| Formula | Space group | Case | Theory | Remark | VBM depth below vacuum [eV] | measured |
|---|---|---|---|---|---|---|
| sphalerite zinc telluride(110) surface | - | film thickness 12.8 Å | LAK | - | 5.37 | ionisation energy = 5.76 eV ((110) face) |
| LiFeAl2O6 | C2/m | (010) surface, 16.8 Å film | HISS | not the ground state | 7.92 | - |
| orthorhombic perovskite CoF3Na(001) surface | - | film thickness 10.7 Å | DFT-PBEsol | not the ground state | 4.44 | - |
| AsBaO6V(11-20) surface | P312, trigonal | film thickness 5.0 Å | hybrid DFT (HSE06) | - | 8.83 | - |
| Cd5HgTe6 | C2 | (100) surface, 6.9 Å film | DFT (r2SCAN) | - | 5.34 | - |
| CCaFO3Rb(11-20) surface | P-6m2, hexagonal | film thickness 7.7 Å | HSE12 | - | 7.00 | - |
| Cd3Hg2S2Te3(11-20) surface | R3m, rhombohedral | film thickness 8.8 Å | DFT-PBEsol | - | 5.31 | - |
| RbAgO2 | C2/c | (100) surface, 13.1 Å film | DFT-PBEsol | - | 4.89 | - |
| double perovskite AgAuCl6Cs2(100) surface | I4/mmm, tetragonal | film thickness 14.4 Å | vdW-DF3-opt2 | - | 6.51 | - |
| α-lithium magnesium nitride(110) surface | F-43m, cubic | film thickness 5.3 Å | DFT (LDA) | - | 4.22 | - |
| γ-H4IN | - | freestanding sheet, 2-layer slab | r2SCAN+SOC | - | 6.75 | - |
| SrAlSiH | P3m1 | (11-20) surface, 16.8 Å film | DFT (r2SCAN) | - | 4.15 | - |
| BrClZr | - | neutral Br_Cl in a sheet, supercell of 36 atoms | SG4 | - | 4.21 | - |
| Cd2HgTe3(100) surface | Pmn21, orthorhombic | film thickness 6.9 Å | DFT (r2SCAN) | - | 5.35 | - |
| Cd4Se5Zn(11-20) surface | R3m, rhombohedral | film thickness 4.2 Å | DFT (LDA) | - | 5.93 | - |
| MgS2(001) surface | Pa-3, cubic | film thickness 12.1 Å | DFT (r2SCAN) | - | 5.82 | - |
| YInSe3 | P21/m | (010) surface, 4.1 Å film | HSE12 | - | 6.55 | - |
| dipotassium tetrafluorozincate(100) surface | I4/mmm, tetragonal | film thickness 10.2 Å | r2SCAN+D3(BJ) | - | 5.95 | - |
| Cl6NaTl2Y(10-10) surface | R-3, rhombohedral | film thickness 8.7 Å | DFT-PBEsol | - | 6.36 | - |
| CoF6Rh(11-20) surface | R-3, rhombohedral | film thickness 5.0 Å | DFT (r2SCAN) | - | 7.84 | - |
| As2BaSe6Te2(110) surface | P-1, triclinic | film thickness 4.3 Å | HSEsol | - | 5.10 | - |
| ClO3Tl(11-20) surface | R3m, rhombohedral | film thickness 11.9 Å | GAM | - | 6.68 | - |
| sodium zinc arsenate(100) surface | I-4, tetragonal | film thickness 5.1 Å | DFT (LDA) | - | 6.15 | - |
| Br6CsPbTl(11-20) surface | P312, trigonal | film thickness 3.8 Å | DFT-PBEsol | - | 6.39 | - |